With GGA-PBEsol, we obtain for 4H-silicon carbide (+2% strain applied along the [11-20] axis) a unit cell dimension a of 3.089 angstrom, a cell parameter along the c axis of 10.08 angstrom, a crystal density of 3.161 g/cm³, an average nearest-neighbor distance of 1.890 angstrom, a d$_{min}$(Si–first shell) of 1.889 angstrom and a distance from silicon to the furthest atom in its first coordination sphere of 1.905 angstrom. In experiments on unstrained SiC (4H, P63mc), a = 3.08 Å (may contain about 1 at% Al, X-ray diffraction) and the density is 3.21 g/cm³.
With GGA-PBE, we obtain for Sn3GeSi2N8 (Pm) (+2% uniaxial strain along [001]) a unit cell dimension a of 8.174 angstrom, a unit-cell edge length b of 3.193 angstrom, a cell parameter along the c axis of 8.510 angstrom, a crystal density of 5.093 g/cm³, an average nearest-neighbor distance of 1.859 angstrom and a d$_{min}$(Ge–first shell) of 1.838 angstrom.
With r²SCAN+rVV10, we obtain for In4S3Te3 (C2/m) (-1% biaxial strain in the (100) plane) a unit cell dimension a of 20.18 angstrom, a unit-cell edge length b of 3.925 angstrom, a cell parameter along the c axis of 6.992 angstrom, a crystal density of 5.653 g/cm³, an average nearest-neighbor distance of 2.660 angstrom and a d$_{min}$(Te–first shell) of 2.796 angstrom.
With PBE+U, we obtain for VRu$_2$O$_6$ (C2/c) a unit cell dimension a of 15.52 angstrom, a unit-cell edge length b of 4.615 angstrom, a cell parameter along the c axis of 5.442 angstrom and a lattice angle β of the conventional cell of 95.00 °.
Calculations on TaNb$_2$N$_3$ (P-3m1) with GGA-PBEsol yield a unit cell dimension a of 3.098 angstrom, a cell parameter along the c axis of 7.580 angstrom, a crystal density of 10.77 g/cm³ and an average nearest-neighbor distance of 2.181 angstrom.
With LDA, we obtain for Sr$_2$CuO$_4$ (I4/mmm) (+3% strain applied along the [001] axis) a unit cell dimension a of 3.766 angstrom, a cell parameter along the c axis of 12.43 angstrom, a crystal density of 5.702 g/cm³, an average nearest-neighbor distance of 2.083 angstrom, a d$_{min}$(Cu–first shell) of 1.883 angstrom and a distance from copper to the furthest atom in its first coordination sphere of 1.937 angstrom. Experiment gives unstrained Sr2CuO4 (I4/mmm) a = 3.795, c = 12.507 Å (oxygen content 4-δ).
Calculations on α-Si3N4 (P31c) with GGA-PBE yield a unit cell dimension a of 7.834 angstrom, a cell parameter along the c axis of 5.678 angstrom, a crystal density of 3.088 g/cm³, an average nearest-neighbor distance of 1.745 angstrom, a d$_{min}$(Si–first shell) of 1.739 angstrom and a distance from silicon to the furthest atom in its first coordination sphere of 1.766 angstrom. Measurements on Si3N4 (P31c) find a = 7.75, c = 5.62 Å (α) and a density of 3.2 g/cm³ (α, ceramic, hot pressed).
With GGA-PBE, we obtain for W$_2$SeO$_9$ (P4/mmm) (under 4.5 GPa) a unit cell dimension a of 3.781 angstrom, a cell parameter along the c axis of 11.23 angstrom, a crystal density of 6.106 g/cm³, an average nearest-neighbor distance of 1.874 angstrom, a d$_{min}$(W–first shell) of 1.889 angstrom and a distance from tungsten to the furthest atom in its first coordination sphere of 1.907 angstrom.
With GGA-PBE, we obtain for MgZnSc$_4$N$_4$F$_4$ (F-43m) a unit cell dimension a of 9.063 angstrom, a crystal density of 3.583 g/cm³ and an average nearest-neighbor distance of 2.058 angstrom.
With PBE+D3(BJ), we obtain for InNbS$_4$ (P-6m2) (+1% strain applied along the [11-20] axis) a unit cell dimension a of 3.396 angstrom, a cell parameter along the c axis of 11.97 angstrom, a crystal density of 4.633 g/cm³, an average nearest-neighbor distance of 2.542 angstrom, a d$_{min}$(Nb–first shell) of 2.486 angstrom and a distance from niobium to the furthest atom in its first coordination sphere of 2.493 angstrom.
Calculations on CdMgSSe (P3m1) (+1.5% isotropic strain within the (0001) plane) with GGA-PBE yield a unit cell dimension a of 4.290 angstrom, a cell parameter along the c axis of 6.743 angstrom, a crystal density of 3.827 g/cm³, an average nearest-neighbor distance of 2.534 angstrom, a d$_{min}$(Mg–first shell) of 2.467 angstrom and a distance from magnesium to the furthest atom in its first coordination sphere of 2.603 angstrom.
Calculations on Na5CoSO2 (P4/mmm) (-1% biaxial strain in the (001) plane) with GGA-PBE yield a unit cell dimension a of 4.583 angstrom, a cell parameter along the c axis of 8.066 angstrom, a crystal density of 2.332 g/cm³, an average nearest-neighbor distance of 2.202 angstrom, a d$_{min}$(Na–first shell) of 2.283 angstrom and a distance from sodium to the furthest atom in its first coordination sphere of 2.307 angstrom. In experiments on unstrained Na5CoSO2 (P4/mmm), a = 4.598, c = 8.056 Å (diffraction).